Simulation summary

compound	space group	case	experimental value	theory	remark	result
B1 PbSe	-	-	bulk modulus = 54 GPa (cubic, from single-crystal elastic constants)	GGA-PBEsol	-	K0 56 GPa
2H-SnS2	P-3m1	-	-	PBE+D3(BJ)	-	Hill-averaged shear modulus GH 23.17 GPa; E_VRH 57.11 GPa; elastic stiffness c11 125.7 GPa; elastic stiffness c12 32.53 GPa; elastic stiffness c13 13.26 GPa
ordered Mg0.25Cd0.5Hg0.25Te	Cm	-	-	LDA	doubtful: it includes the strain energy of another functional's geometry	E_f -0.4 eV per atom
KLaHfZrO6	F-43m	-	-	GGA-PBEsol	-	cell volume per atom 14 Å3/atom
ordered In0.75Ga0.25Te0.5Se0.5	F222	+2% uniaxial strain along [001], other dimensions held	-	r²SCAN	-	energy difference ΔE with respect to the unstrained lattice 1.255 meV/atom; axial stress under uniaxial loading (tensile positive) 0.711 GPa
ScAlN2	I41/amd	-	-	GGA-PBEsol	-	cell volume per atom 10 Å3/atom
Ta3W2N5	Amm2	on the lattice of Ta3Nb2N5	-	r²SCAN	-	density of electronic states g(E) within roughly 0.2 eV on either side of the Fermi level 0.361 states/eV per atom
IrO2	Pa-3	-	-	MACE-MPA-0 (machine-learned potential)	-	K0 262 GPa
Ag2TaSbO6	R-3	-	-	SevenNet-0 (machine-learned potential)	-	cell volume per atom 12 Å3/atom
BiSb3SeTe5	R3m	-1.5% uniaxial strain along [1-100]	-	PBE+D3(BJ)	-	average strain perpendicular to the loading direction 0.509 %
TaS2	P63/mmc	on the lattice of TaSe2	unstrained TaS2 (2H, P63/mmc): highest zone-centre phonon = 400 cm⁻¹ (Raman spectroscopy)	vdW-DF-C09	without LO-TO splitting	ω_max(Γ) 378 1/cm
V4MnB2Ge	I4/mcm	-	-	GGA-PBE	-	net magnetic moment μ 0.0 μ_B/atom